DFT results

* calcite-type iron(III) borate, magnetic ordering: ferromagnetic: DFT (r2SCAN) volume 9.0 Å³ per atom; vs lab value: FeBO3 (R-3c): volume = 8.95 Å³/atom (diffraction)
* CdSn5O6 (space group Pm), at 2.5 GPa: PBE+D3(BJ) volume 16.1 Å³ per atom
* Al₃TaTi₂ (space group Pmmm), +3% biaxial strain parallel to (100): SevenNet-0 (machine-learned potential) volume 16.7 Å³ per atom
* PdReS₄ (space group Imma): PET-OMat-S (machine-learned potential) volume 19.9 Å³ per atom
* hexagonal perovskite rubidium nickel trichloride, uniaxial [0001] strain of -1%: DFT (PBE) volume 25.9 Å³ per atom; vs lab value: unstrained RbNiCl3 (P63/mmc): volume = 24.74 Å³/atom (diffraction)
* CaO₆PbSn₂ (space group Amm2): DFT (PBEsol) volume 13.2 Å³ per atom
* TiNbCo6 (space group P4/mmm), +0.75% biaxial strain in the (001) plane: PET-OMat-S (machine-learned potential) volume 11.8 Å³ per atom
* Co2Ag3Cu (space group P2/m), at 3 GPa: MACE-MPA-0 (machine-learned potential) volume 14.6 Å³ per atom
* anatase titanium(IV) oxide, -0.5% biaxial strain parallel to (110): Buckingham (force field) volume 11.3 Å³ per atom; vs lab value: unstrained TiO2 (I41/amd): volume = 11.37 Å³/atom (298 K, diffraction)
* CdMnSe₂ (space group Cm): DFT (PBEsol) volume 25.8 Å³ per atom
* N₄Ta₃Ti (space group R-3m), external pressure of 2 GPa: PET-OMAD-S (machine-learned potential) volume 10.1 Å³ per atom
* full-Heusler Co₂CrGa: DFT (PBEsol) volume 11.2 Å³ per atom; vs lab value: volume = 12.23 Å³/atom (diffraction)
* Ge₄HfN₈Si (space group R3m): DFT (PBE) volume 10.8 Å³ per atom
* paraelectric lithium metatantalate: DFT (PBEsol) volume 10.6 Å³ per atom; vs lab value: LiTaO3 (R3c): volume = 10.57 Å³/atom (293 K, diffraction)
* MnO₆Sr₂V (space group P4/mmm): PET-OMat-S (machine-learned potential) volume 12.0 Å³ per atom
* Ru₂SSb (space group Pmm2): SevenNet-0 (machine-learned potential) (remark: doubtful: it relaxed to a cell whose proportions differ from the given one's by over 8%) volume 16.6 Å³ per atom
* MgZn3O4 (space group P3m1): DFT (PBEsol) volume 11.9 Å³ per atom
* NbRu₂Ta (space group P4/mmm), +0.75% biaxial strain parallel to (001): DFT (PBEsol) volume 15.6 Å³ per atom
* C₆Ta₂VW₃ (space group Cm), -1% biaxial strain parallel to (010): DFT (PBEsol) volume 10.3 Å³ per atom
* Cd₂Mg₂Te₅Zn (space group R3m): DFT (r2SCAN) volume 33.3 Å³ per atom
* alpha-lithium aluminium oxide, +2.4% biaxial strain parallel to (0001): rigid-ion Morse (force field) volume 8.2 Å³ per atom; vs lab value: unstrained LiAlO2 (P41212): volume = 10.52 Å³/atom (diffraction)
* MoSiC2 (space group P-4m2), +1% biaxial strain in the (001) plane: DFT (PBEsol) volume 11.7 Å³ per atom
* indium orthophosphate (InPO₄) (space group I4₁/amd): MACE-MPA-0+D3(BJ) (machine-learned potential) volume 11.2 Å³ per atom; vs lab value: InPO4 (Cmcm): volume = 11.75 Å³/atom (diffraction)
* AgCu₃I₄ (space group P-43m): DFT (PBEsol) volume 27.9 Å³ per atom